Calculated properties

AM05 gives V2GaB (P63/mmc) an average DOS within approximately ±0.2 eV of the Fermi level of 0.351 states/eV per atom. rMS-RPBEl gives Ti2Ag3 (I4/mmm) (at 15 GPa) an average DOS within approximately ±0.2 eV of the Fermi level of 0.647 states/eV per atom, a near-EF spin polarization of 8.09 % and a largest local magnetic moment (spin contribution) of 0.724 Bohr magnetons. DFT (LDA) gives VNi7 (#225) (+3% biaxial strain in the (001) plane, other dimensions held) an average DOS within approximately ±0.2 eV of the Fermi level of 1.389 states/eV per atom, a near-EF spin polarization of -26.98 % and a largest local magnetic moment (spin contribution) of 0.406 Bohr magnetons. AM05 predicts that tantalum monocarbide (TaC) (#189) (on the lattice of TaN) has an average DOS within approximately ±0.2 eV of the Fermi level of 0.653 states/eV per atom. DFT-PBEsol predicts that hcp Ni (P63/mmc) (+0.75% shear strain between [0001] and [1-100]) has an average DOS within approximately ±0.2 eV of the Fermi level of 1.965 states/eV per atom, an average band velocity magnitude at EF of 2.187 10⁵ m/s, a near-EF spin polarization of -83.28 %, a largest local magnetic moment (spin contribution) of 0.704 Bohr magnetons, a strain-induced change in total energy of 0.114 meV/atom and a shear stress τ of 0.480 GPa. Measurements on unstrained Ni (Fm-3m) find an ordered moment of 0.6 μB (for Ni, reduced to saturation at 0 K). r2SCAN+SOC predicts that Nb2Ru5 (#166) has an average DOS within approximately ±0.2 eV of the Fermi level of 1.227 states/eV per atom. DFT-PBEsol gives SrRhIrGe2 (#119) an average DOS within approximately ±0.2 eV of the Fermi level of 0.284 states/eV per atom. vdW-DF3-opt2 predicts that Na2TcF6 (#164) (remark: doubtful: the average over energy may be far from the value at the Fermi level itself, and can even change the other way) has an average DOS within approximately ±0.2 eV of the Fermi level of 1.577 states/eV per atom.